DFT results

[optB88-vdW] double perovskite cesium sodium indium chloride, +1.6% equibiaxial strain in (001), other strain components zero: theoretical energy gap = 2.80 eV [experiment: unstrained Cs2NaInCl6 (Fm-3m): optical gap 4.9 eV (powder, UV-vis absorption)]
[WC] ordered Mg0.5Cd1.5SnO3 [P3m1, #156]: density of states N(E) averaged over approximately E_F ± 0.4 eV = 0.122 states/eV per atom
[MACE-MPA-0+D3(BJ) (machine-learned potential)] ordered MoS1.5Se0.5 [P3m1, #156], uniaxial [1-100] strain of +1.5%: frequency of the lowest Γ-point optical mode (negative values denote imaginary frequencies) = 22.70 cm^-1
[SevenNet-0 (machine-learned potential)] GaBAs2 [R3m, #160], in the unit cell of GaBP2 (remark: without LO-TO splitting): highest-frequency Γ mode without LO–TO splitting = 628 cm^-1
[PET-MAD-S 1.6+D3(BJ) (machine-learned potential)] ordered Hf0.25Zr0.5Ti0.25O2 [Cmm2, #35], under biaxial strain of +0.8% in the (001) plane: average volume per atom = 12.2 Å³/atom
[rSCAN] β-zirconium monosilicide: density of states N(E) averaged over approximately E_F ± 0.2 eV = 0.270 states/eV per atom, average v_F = 5.119 10⁵ m/s
[DFT-PBE] Bi2PbSnO6 [R-3, #148]: frequency of the lowest Γ-point optical mode (negative values denote imaginary frequencies) = 59.29 cm^-1, mean electronic dielectric constant ε_∞ = 5.811, zero-frequency electronic refractive index (directional average) = 2.411
[DFT-PBEsol] VWS2Se2, atomically thin sheet, in the unit cell of NbWS2Se2: density of states N(E) averaged over approximately E_F ± 0.2 eV = 0.528 states/eV per atom
[PBE+D3(BJ)] Bi3SbSe6 [R-3m, #166] (remark: without LO-TO splitting): highest-frequency Γ mode without LO–TO splitting = 187 cm^-1
[GFN1-xTB (tight binding)] fluorite-type CoSi2 [Fm-3m], +1% biaxial strain in the (001) plane: average volume per atom = 13.8 Å³/atom [experiment: unstrained CoSi2 (Fm-3m): volume 12.87 Å³/atom (diffraction)]
[DFT-r2SCAN] YSc2InN4 [Pmm2], +2% biaxial strain in the (001) plane: average volume per atom = 13.0 Å³/atom
[PET-OMat-S (machine-learned potential)] MoPdSi2 [P2_1, #4]: bulk modulus B_0 = 165 GPa